When tetragonal dicopper sulfide is calculated with PBEsol, the average volume per atom is 14 Å³ per atom. Experimentally, it has a volume of 15.02 Å³/atom (diffraction).